Simulation summary

compound	space group	measured	method	B0 [GPa]
Al13Fe2Nb5	#87	-	DFT-PBEsol	136
ThMgN2	#62	-	DFT-r2SCAN	157
V2HfMn2O6	#62	-	r²SCAN+U	155
Fe2Si2O7	#12	-	r²SCAN+U	186
MgGaAl2ZrN5	R3m	-	DFT-r2SCAN	191
CuCa2Sb	#225	-	r²SCAN+rVV10	46
AlCu8Ni3Mn4	#123	-	DFT-r2SCAN	146
EuYBiAuO6	P-1	-	DFT-r2SCAN	113
iron sesquioxide (Fe2O3)	#36	Fe2O3 (corundum type (alpha), R-3c): bulk modulus 202.7 GPa (ceramic, ultrasonic)	r²SCAN+U	58
Ni3Ga2As	Pnma	-	DFT-PBEsol	147
WTiN2	#123	-	DFT-r2SCAN	342
Mn6ZrGe5Sb	#187	-	DFT-r2SCAN	128